Computed values

Within BLYP, the (11-20) surface of Cd2PCl (R3m) (10.8 Å film) is found to have an electron affinity of 3.87 eV. Within DFT-r2SCAN, GaAl2As3(100) (I-4m2, No. 119) (film 6.0 angstroms in thickness) is found to have an electron affinity of 4.98 eV. Within DFT-PBE, ordered MgS0.5Se0.5(11-20) (P3m1, No. 156) (film 10.3 angstroms in thickness) is found to have an electron affinity of 3.29 eV. The (11-20) surface of Al2NP (P3m1) (8.7 Å film) was studied in revPBE, where its electron affinity equals 3.80 eV. Within DFT-PBE, Cs2HF(11-20) (R-3m, No. 166) (film 4.4 angstroms in thickness) is found to have an electron affinity of 0.73 eV. Within DFT-r2SCAN, Cs2PtC2(11-20) (P-3m1, No. 164) (film 11.5 angstroms in thickness) is found to have an electron affinity of 0.75 eV. sphalerite zinc(II) selenide(110) (film 6.1 angstroms in thickness) was studied in DFT-HSE06, where its electron affinity equals 3.42 eV. In the lab, it shows an electron affinity of 4.12 eV ((110) face, photoemission ionisation energy minus band gap). SrMgO2(001) (Pnma, No. 62) (film 5.7 angstroms in thickness) was studied in DFT-r2SCAN, where its electron affinity equals 2.03 eV. A 2D form of MgCl2 (magnesium dichloride) (Pmma, No. 51) (2-layer stack) was studied in rev-vdW-DF2, where its electron affinity equals 3.34 eV. Within DFT-PBE, θ-aluminium oxide(001) (C2/m, No. 12) (film 11.0 angstroms in thickness) is found to have an electron affinity of 3.87 eV. As measured, Al2O3 (phase not stated) has an electron affinity of 1 eV. The (100) surface of KLaTi2O6 (I-42m) (5.5 Å film) was studied in DFT-PBE, where its electron affinity equals 1.89 eV. Within PBE0@PBE, tetragonal hafnium dioxide(100) (film 5.3 angstroms in thickness) is found to have an electron affinity of 1.16 eV. Experimentally, HfO2 (phase not stated) has an electron affinity of 2.5 eV.